{"compound": "MoWPt4", "space_group": "Pmmn", "method": "HSE06", "calculated bandgap energy [eV]": 0.00}
{"compound": "SnBiSbTe4", "space_group": "P2/m", "system": "sheet, 1 layer", "method": "LDA", "calculated bandgap energy [eV]": 0.70}
{"compound": "triclinic Sr₂GeAsSb (0 1 0)", "space_group": "No. 2", "system": "14.0 Å thick layer", "method": "PBEsol", "calculated bandgap energy [eV]": 0.00}
{"compound": "rhombohedral BaCeO3", "space_group": "R-3c", "method": "PBEsol", "calculated bandgap energy [eV]": 2.23, "experimental value": "BaCeO3 (perovskite, Pnma): band gap 3.2 eV"}
{"compound": "tetragonal Ta₅Rh (1 1 0)", "space_group": "No. 123", "system": "6.9 Å thick layer", "method": "PBEsol", "calculated bandgap energy [eV]": 0.00}
{"compound": "tetragonal Cu₅Al₄ (1 1 0)", "space_group": "No. 139", "system": "5.6 Å thick layer", "method": "HISS", "calculated bandgap energy [eV]": 0.00}
{"compound": "Ti5Mn4Co", "space_group": "P4/mmm", "method": "PBEsol+DMFT", "calculated bandgap energy [eV]": 0.00}
{"compound": "hexagonal mercury (10-11)", "space_group": "No. 194", "system": "10.0 Å thick layer", "method": "mBEEF", "calculated bandgap energy [eV]": 0.00, "experimental value": "bulk Hg (solid): band gap 0 eV (a metal, no gap)"}
{"compound": "monoclinic BaSr₂IrO₆", "space_group": "No. 12", "method": "PBEsol", "calculated bandgap energy [eV]": 0.00}
{"compound": "Sc2CoAl3", "space_group": "P63/mmc", "system": "(10-10) surface, 9.1 Å film", "method": "r²SCAN", "calculated bandgap energy [eV]": 0.00}
{"compound": "cristobalite-type germanium dioxide (1 0 1)", "space_group": "No. 92", "system": "12.3 Å thick layer", "method": "HSE06", "calculated bandgap energy [eV]": 5.11, "experimental value": "bulk GeO2 (rutile, P42/mnm): band gap 4.68 eV (10 K, optical absorption)"}
{"compound": "TbOCl", "space_group": "P4/nmm", "system": "(100) surface, 5.8 Å film", "method": "HSE06", "remark": "doubtful", "calculated bandgap energy [eV]": 5.00}
{"compound": "VCo2Si3", "space_group": "R3m", "system": "(11-20) surface, 7.5 Å film", "method": "HISS", "calculated bandgap energy [eV]": 0.00}
{"compound": "monoclinic Nb₅Rh", "space_group": "No. 10", "method": "GAM", "calculated bandgap energy [eV]": 0.00}
{"compound": "monoclinic Ca₂Sc₃Se₆", "space_group": "No. 12", "method": "PBEsol", "calculated bandgap energy [eV]": 0.00}
{"compound": "tetragonal LaPdAgSn₂ (1 0 0)", "space_group": "No. 129", "system": "4.6 Å thick layer", "method": "HSE06", "calculated bandgap energy [eV]": 0.00}
{"compound": "YbCu₂Si₂", "system": "(100) film, ≈8 Å thick, Cu → Au substitution at the outermost Cu sites", "method": "HSE06", "calculated bandgap energy [eV]": 0.00}
{"compound": "tetragonal CsLiCdTe₂ (1 0 0)", "space_group": "No. 119", "system": "6.9 Å thick layer", "method": "HSE06", "calculated bandgap energy [eV]": 2.03}
{"compound": "CdI2-type cobalt(II) bromide", "method": "mTASK", "calculated bandgap energy [eV]": 2.45, "experimental value": "CoBr2 (P-3m1): band gap 3.0 eV (film, 1 layer, scanning tunnelling spectroscopy)"}
{"compound": "Ti2TaNi2Al5", "space_group": "P4/mbm", "system": "(101) surface, 3.6 Å film", "method": "r²SCAN", "remark": "doubtful: the gap is so narrow that the bands may be crossed or inverted", "calculated bandgap energy [eV]": 0.02}
{"compound": "ScInTe3", "space_group": "Cmc21", "system": "sheet, 1 layer", "method": "HSE03", "calculated bandgap energy [eV]": 1.10}
{"compound": "monoclinic Ge₂Si₂C", "space_group": "No. 8", "method": "HSE06", "remark": "doubtful", "calculated bandgap energy [eV]": 0.32}
{"compound": "tetragonal SrRhGa₃ (1 0 0)", "space_group": "No. 107", "system": "10.8 Å thick layer", "method": "HSE06", "calculated bandgap energy [eV]": 0.00}
{"compound": "SnGe3", "space_group": "R-3", "system": "(11-20) surface, 5.2 Å film", "method": "PBEsol", "calculated bandgap energy [eV]": 0.00}